Calculated properties

compound  space group  case  method  remark  V/N [A^3/atom]  measured
orthorhombic Ni5Co4Fe2Mn  Pmmm  +3.6% uniaxial strain along [001]  DFT (PBEsol)  -  10.7  -
trigonal GeVCSn  P3m1  -  PET-OMat-S (machine-learned potential)  not the ground state  18.6  -
orthorhombic ordered In0.5Ga0.5O  Cmmm  -  vdW-DF-cx  -  18.1  -
rhombohedral indium fluoride (InF3)  R-3c  started as R-3c  vdW-DF-C09  -  14.1  volume = 15.19 Å³/atom (diffraction)
monoclinic PtZrSe4  P2/m  at 8 GPa  PBE+D3(BJ)  -  19.3  -
trigonal Ga3PAsSb  P3m1  -  MACE-MPA-0 (machine-learned potential)  -  24.7  -
hexagonal WCrN2  P-6m2  -  DFT (PBEsol)  -  9.1  -
tetragonal Zn2CdS3  I-4m2  -2% biaxial strain in the (001) plane  Stillinger-Weber (force field)  -  20.9  -
HfZrGe2O8  Pmm2  -  PBE+D3(BJ)  -  10.7  -
cubic GaPtZn2  F-43m  -  r2SCAN meta-GGA  -  14.5  -
rhombohedral magnesium iodide (MgI2)  R-3m  -0.8% biaxial strain in the (0001) plane  SevenNet-l3i5+D3(BJ) (machine-learned potential)  -  33.5  unstrained MgI2 (P-3m1): volume = 34.18 Å³/atom (150 K, diffraction)
orthorhombic AlAuMn2  Pmmm  -0.75% biaxial strain in the (001) plane  PET-OMat-S (machine-learned potential)  -  14.7  -
monoclinic ordered Si2.5Ge0.5N4  Pm  +0.75% uniaxial strain along [100]  PET-MAD-S 1.6 (machine-learned potential)  -  10.7  -
Li2TaNbO6  R3  -1.2% biaxial strain in the (0001) plane  PET-MAD-S 1.6 (machine-learned potential)  -  10.9  -
orthorhombic AlCuRh  Fmmm  -  DFT (PBE)  -  14.1  -
NiAs-type magnesium telluride  -  -  PET-OMat-S (machine-learned potential)  -  26.7  MgTe (P63mc): volume = 33.00 Å³/atom (diffraction)